Computed values

Formula	Space group	Case	Method	Remark	Calculated bandgap energy [eV]	experiment
Br1 Sb1 Sr2 (1 0 1) surface	I4₁/amd	11.6 Å film	HSE06	-	1.78	-
BaMo2F8	Immm	(010) surface, 12.5 Å film	BEEF-vdW	not the ground state	1.29	-
Y2O2BrI	P4mm	-	r²SCAN+D3(BJ)-ATM	-	3.98	-
Co2 Sc2 Si1 (1 0 0) surface	C2/c	12.7 Å film	HSE06	-	0.00	-
Zr4CoPt	I422	-	HSE06	-	0.00	-
Ag2 Pd5 (0 0 1) surface	C2/c	3.6 Å film	PBEsol	-	0.00	-
Al3 Ba2 H3 Ra1 Si3	R3	-	HSE06	-	1.27	-
Co3 Nb1 (0001) surface	R3̄m	20.5 Å film	r2SCAN	-	0.00	-
I6 Mg2 V1	P3̄1m	-	HSE06+D3	-	3.89	-
In1 Sc1 Zr1	-	(100)-oriented film, about 8 Å thick, with Ga for the outermost In	PBEsol	-	0.00	-
Au4 Cu1 Ga2 (0 1 0) surface	Pbam	12.0 Å film	HSEsol	-	0.00	-
bismuth orthoniobate	C2/c	-	HSE06	-	3.76	BiNbO4 (phase not stated): band gap 2.6 eV
Mo1 Ta1 Te4	Pmn2₁	two-dimensional structure, 2 layers	HSE06+D3(BJ)	-	0.00	-
Ba3 Cu1 Pd3	-	(001)-oriented film, about 15 Å thick (on the ordered crystal's own axes), with Zn for the outermost Pd	HSE06	-	0.00	-
Ge1 Hf1 Ir1 (1 0 0) surface	Pnma	12.9 Å film	HSE06	-	0.00	bulk Ge1 Hf1 Ir1 (Pnma): band gap 0 eV (a metal, no gap)
Ta2Nb2Mn	I4/mmm	(110) surface, 8.9 Å film	vdW-DF-cx	-	0.00	-